Computed values

LDA run on L10 CuNi (space group P4/mmm, #123), +1% strain along [110], no Poisson relaxation (remark: doubtful) finished: electronic density of states near the Fermi level (within about 0.2 eV) = 1.109 states/eV per atom
LDA run on TiVGe4 (space group F222), -0.8% biaxial strain in the (001) plane (remark: doubtful) finished: ΔE vs. the undeformed cell = 1.289 meV atom⁻¹
PBE run on HfSnS4, sheet, on the lattice of TiSnS4 finished: IP = 6.4 eV
CHGNet 0.3.0 (machine-learned potential) run on monoclinic Pd2Pt2GeSi3 (space group Pm, #6), uniaxially strained by -2.4% along [100] finished: atomic volume = 16 Å³ per atom
r²SCAN run on rhombohedral Ge13Si (space group R3m, #160), (10-10) in-plane biaxial strain of +3% finished: cell length c = 70.58 Å, theoretical density = 4.870 g/cc, mean distance to the closest neighbouring atom = 2.461 Å, shortest Si–neighbor distance in the first coordination shell = 2.441 Å, first-shell Si bond distance (max.) = 2.477 Å, ε_zz (z normal to the (10-10) plane) = -1.243 %
PBEsol run on antiperovskite AlMn3N finished: electronic density of states near the Fermi level (within about 0.2 eV) = 0.619 states/eV per atom, spin polarization around the Fermi energy = -25.83 %, largest atomic spin magnetic moment = 0.931 μ_B
PET-OMAD-S (machine-learned potential) run on orthorhombic Sb2WO6 (space group Aea2, #41) finished: atomic volume = 14 Å³ per atom; vs lab value: Sb2WO6 (P-1): volume 14.04 Å³/atom (295 K, diffraction)
PBE run on willemite-II trisilicon tetranitride, +2% strain along [001], no Poisson relaxation finished: mean distance to the closest neighbouring atom = 1.765 Å, shortest N–neighbor distance in the first coordination shell = 1.765 Å, first-shell N bond distance (max.) = 1.768 Å